First-principles data

* amorphous InGaZnO4 (cooled at 3 K/ps), O atom (bonded to 2 In and 1 Ga; 1.77 Å from the defect) at interstitial H (charge +1; as a hydroxyl; nearest metals In at 2.3 Å, Zn at 2.4 Å, Zn at 2.4 Å, Ga at 2.7 Å and In at 2.8 Å): LAK on r2SCAN geometries (remark: such values missed their lab check; a learned potential made the glass; includes a lasting rearrangement of the glass) oxygen-17 quadrupolar coupling C_Q -4.40 MHz
* interstitial Cl in amorphous Ga-Zn oxide (Ga:Zn = 5:1), charge -1, as a chloride ion, with Cl bonded to Ga at 2.26 Å: r2SCAN (remark: a learned potential made the glass) highest defect-mode frequency in the harmonic, fixed-host approximation 279 1/cm, Bader charge of that Cl -0.66 e
* amorphous SiO2 with 4.1 OH per nm², reaction C2H3O2* + NH3 → AcOH + NH2* at a full inhibitor layer of acetic acid (bound by AcOH + OH* → C2H3O2* + H2O; 3.4 per nm²), 1.45 nm² cell, gas at 10 Pa: transition-state theory on HSE06-D3(BJ)//r2SCAN+rVV10 (remark: r2SCAN+rVV10 missed its lab check on layers' densities and losses; one patch of a glass that a learned potential made; the slab has a lower form) E_a,des of the gaseous product at 250 °C (Arrhenius) 0.50 eV, log10 of the desorption rate constant of the gaseous product in s⁻¹ at 250 °C 12.0
* elementary step N2H4* + * → NH2NH* + H* on Ru(10-15): harmonic transition-state theory on r2SCAN+rVV10//rev-vdW-DF2 (remark: the same calculation in rev-vdW-DF2 missed its lab check on barriers) log10 of the forward rate constant in s⁻¹ at 200 °C 7.3, log10 of the forward rate constant in s⁻¹ at 300 °C 8.3, log10 of the forward rate constant in s⁻¹ at 400 °C 9.1, log10 of the reverse rate coefficient in s⁻¹ per surface site at 300 °C, for unit coverages of the reacting species 2.3, log10 of the reaction probability per gas-surface collision at 300 °C 0.0
* GaN:Sn (P63mc, [Sn] = 2.7×10²¹ cm⁻³, 6.25% of Ga sites), periodic dopants in charge state q = 0, undoped lattice parameters from r2SCAN, w/o SOC: LAK on r2SCAN geometries (remark: not checked against measurements) Ω_cell × rms electron–dopant matrix element M_kk′ for k and k′ 0.61 Å⁻¹ apart at 1.21 eV from the band edge 110 eV Å³
* gaseous RuH⁺, quintet, cation of: ruthenium monohydride: r2SCAN-D4//ωB97X-D3(BJ) (remark: the singlet is spin-contaminated, so the true gap may differ much; a ground state's spin is unsure) electronic energy of the singlet state with respect to the quintet state 0.47 eV
* HfO2 on In-terminated InAs(001), O atom (bonded to 2 Hf at 2.05 to 2.11 Å and 1 In at 2.16 Å; 0.7 Å into the amorphous HfO2 from the interface) in a stack: r2SCAN ΔSCF on HSE06 geometries (remark: atoms' shifts narrowly missed their lab check; one small model of the interface) O 1s core-level shift with respect to the mean binding energy in the a-HfO2 interior -0.47 eV
* solid Ba(C11H21N2)2 (C11H21N2 has SMILES CC(=CC(C)=NC(C)C)[N-]C(C)C), molecular crystal, space group C2/c, 2 formula units per primitive cell, hypothetical packing copied from the Sr analogue: rev-vdW-DF2 ρ 1.332 g/cm^3, lattice constant along the unique axis 13.933 Å
* AlB2-type LuB2 (space group P6/mmm): r2SCAN unit-cell edge length a 3.230 Å, c-axis length 3.690 Å [expt.: a = 3.239, c = 3.694 Å (hexagonal AlB2 type, powder XRD)]
* monoclinic P21/c HfO2 with 12.5% cation-site Cr doping and 3.12% of O sites vacant for charge compensation, zero pressure, one Hf28Cr4O62 SQS: HSE06 (remark: not checked against measurements) shortest lattice parameter of the pseudocubic cell 5.121 Å, second-longest pseudocubic lattice parameter 5.123 Å, maximum pseudocubic lattice parameter 5.286 Å
* Ti2N (space group P4_2/mnm, tetragonal), Ti-site Si: r2SCAN local magnetic moment on Si 0.0 Bohr magnetons, relaxation volume ΔV_rel -0.7 Å^3, shortest silicon-nitrogen distance 1.89 Å
* dissociation of gaseous CH2OH into CH2 and OH, parent molecule: hydroxymethyl radical: B2GP-PLYP-D3(BJ)//ωB97X-D3(BJ) (remark: not checked against measurements) bond cleavage energy at 0 K 4.48 eV
* antipolar o-HfO2 (100) film (Pbca, freestanding, 6 cation layers thick), indexing cell: 10.0 × 5.2 × 5.0 Å, supercell: 1×2, surfaces: bare: r2SCAN+rVV10 (remark: not checked against measurements) surface excess stress parallel to the cell edge of length 5.04 Å (positive values indicate tension) -2.48 N/m, transverse surface stress (90° to the 5.04 Å cell axis, tensile > 0) 1.46 N/m, unsigned shear surface stress along the cell's 5.04 Å side 0.00 N/m
* CH3CH(CH2)OH(ads) on Ir(111): rev-vdW-DF2 (remark: this method missed its lab check) formation energy w.r.t. CH4(g) + H2O(g) + H2(g) 1.56 eV
* Li + Ni system (two neutral atoms in free space), sign convention: + for a positive Ni end, state: lowest found: scalar-relativistic r2SCAN μ at 0.7 Å separation -2.59 D, μ at 0.8 Å separation -2.87 D, μ at 0.9 Å separation -2.90 D, μ at 1 Å separation -2.78 D, μ at 1.1 Å separation -2.62 D, μ at 1.2 Å separation -2.49 D
* Bi on S's site in free-standing monolayer 2H-WS2: HSE06 (remark: a lower bound, as the guest's own compounds aren't counted; not checked against measurements) E^f[D^0] at the W-rich limit, with solid Bi as the Bi reservoir 1.68 eV, E^f[D^0] at the S-rich limit, with solid Bi as the Bi reservoir 3.05 eV
* dissociation of RhF⁺ into Rh and F⁺ in the gas phase: ωB97M-V//ωB97X-D3(BJ) (remark: not checked against measurements; unsure, as CCSD(T) disagrees; a ground state's spin is unsure; an atom's spin-orbit lowering may be too small) energy change on dissociation at 0 K 12.49 eV
* one V atom on free-standing graphene with a divacancy whose 4 rim atoms are replaced by O: r2SCAN+rVV10 (remark: not checked against measurements; leaving the opening costs more) ΔE‡ for passage through the sheet, relative to the landing site 0.05 eV, permeation barrier across the sheet, referenced to the lowest-energy site 1.06 eV
* (110) face of rutile SnO2 without adsorbates, ligand transfer O* + SF4 → O-SF3* + F*, which hands F to a top Sn atom (originally bonded to 5 O), lateral cell area of 1.29 nm²: r2SCAN+rVV10 (remark: not checked against measurements; sensitive to the slab's thickness) ΔE_rxn (separated reactants → product) -2.10 eV
* 2H-MoS2 (space group P6_3/mmc, hexagonal), S-site N paired with S-site P, 2H polytype, at the measured lattice, charge 0, atom: Mo with 1 N at 2.00 Å, 4 S at 2.37 to 2.39 Å and 1 P at 2.42 Å, 2.0 Å from the defect: HSE06 ΔSCF on r2SCAN geometries (remark: such values missed their lab check, which had only other elements) Mo 3d core-level shift (CLS) referenced to the ideal bulk crystal -0.13 eV
* tetragonal (P42/nmc) phase of HfO2 doped with Ba on 3.12% of cation sites, with 1.56% of the O sites vacant for charge compensation, epitaxially strained to the (111) plane of the polar phase at +3% biaxial strain, in its own lowest-energy orientation, single Hf31BaO63 SQS: PBEsol (remark: not checked against measurements; the tetragonal cell is distorted, and is tetragonal only on average) shortest lattice parameter of the pseudocubic cell 5.119 Å, second-longest pseudocubic lattice parameter 5.145 Å, maximum pseudocubic lattice parameter 5.227 Å
* gaseous AgF2⁺, triplet, cation of: silver difluoride: ωB97X-D3(BJ) (remark: a ground state's spin is unsure) ZPVE 0.045 eV
* vacant O site in amorphous In–Zn oxide (In:Zn = 1:2), E_F − E_CBM = 0, Δμ = 0 with respect to ½O2: r2SCAN (remark: a learned potential made the glass; not checked against measurements) sample-to-sample σ of the lowest-site formation energy plus long-range migration barrier, q = +2 0.24 eV
* splitting of chemisorbed SiH2F2 into adsorbed SiH2F and a fluorine adatom on Si-terminated C54-type TiSi2(111): r2SCAN+rVV10//rev-vdW-DF2 (remark: not checked against measurements) reaction energy E_rxn, non-interacting separate adsorbates 0.26 eV
* Ti-doped InGaZnO4 (R3m, 11.1% of Zn sites substituted, 1.4×10²¹ cm⁻³), periodically doped crystal, Ga and Zn segregated by layer, neutral dopants, cell held at the pristine r2SCAN size and shape, no spin-orbit interaction: LAK on r2SCAN geometries (remark: not checked against measurements) Fermi level relative to the conduction band minimum of the undoped host at the same electron concentration with a jellium background 1.312 eV
* H-passivated Si(111) with a single H on every outermost Si atom, reaction Si-H* + AlMe3 → Si-AlMe2* + CH4 (ligand exchange on a hydrogen-ended surface), periodic cell with a 1.15 nm² cross section: RPBE//r2SCAN+rVV10 (remark: not checked against measurements) reactant E_ad (negative for exothermic adsorption) 0.15 eV, ΔE_rxn (separated reactants → separated products) -0.39 eV, reaction energy from isolated reactants to adsorbed products (before desorption) -0.22 eV, energy of desorption of the volatile reaction product -0.17 eV
* Ag(111) with 3.5 Br per nm² on its terrace, etch step *AgBr + *Br → AgBr2(g) (the Ag is an adatom, and takes Br from the terrace), 1.15 nm² cell: RPBE//r2SCAN+rVV10 (remark: not checked against measurements; another form of the site takes a further ligand with no barrier) E_a 0.03 eV, reverse barrier from the adsorbed products 0.06 eV
* aqueous conversion of [SrF(OH)(H2O)6] (distorted dodecahedral, singlet) to [SrF(OH)(H2O)5] (capped trigonal prismatic, singlet), reaction balanced with liquid water: ωB97M-V/SMD//B3LYP-D4 with no outer waters (remark: not checked against measurements) standard Gibbs energy change at 25 °C 3.1 kJ mol⁻¹
* Ru2Al3 (space group I4/mmm, tetragonal), interstitial Al: PBEsol + transition-state theory with r2SCAN vibrations (remark: the same calculation in r2SCAN missed its lab check on diffusion in compounds; the barrier is too low for transition-state theory; uses lower magnetic states in which it wasn't relaxed) log10 of the basal-plane defect diffusion coefficient in cm²/s at 300 °C -3.5
* hydrogenated amorphous silicon (a-Si:H) containing 10% hydrogen (H12Si108 supercell), reaction Si-Si + HF → Si-F + H-Si of one molecule with one Si-Si bond, averaged over 2 representative bonds: r2SCAN+rVV10 (remark: barely checked against measurements; a learned potential made the glass; probably about 0.2 eV too low, to judge by coupled cluster on molecules; many such bonds gave no path) activation barrier ΔE‡ referenced to the molecule's most stable precursor state at the bond 0.68 eV
* amorphous Al2SiO5 with one added Ru atom, q = +3, E_F = E_g/2 above the VBM, average of the lowest-energy sites of all cells: DD-PBE0 on r2SCAN geometries (remark: not checked against measurements; a learned potential made the glass) solution energy relative to a free Ru atom -1.06 eV
* hydroxylated anatase TiO2(001), OH_t density = 4.7 nm⁻² (t = terminal), reaction O-H* + O-TiCl3* → (O)2TiCl2* + HCl (later ligand exchange; following O-H* + TiCl4 → O-TiCl3* + HCl; the grafted Ti is bonded to one O and one OH of the surface), 1.28 nm² slab cell: r2SCAN+rVV10 (remark: not checked against measurements) reaction energy to the separated products 0.46 eV, energy change of reaction up to the adsorbed products 0.21 eV, desorption energy of the volatile product 0.25 eV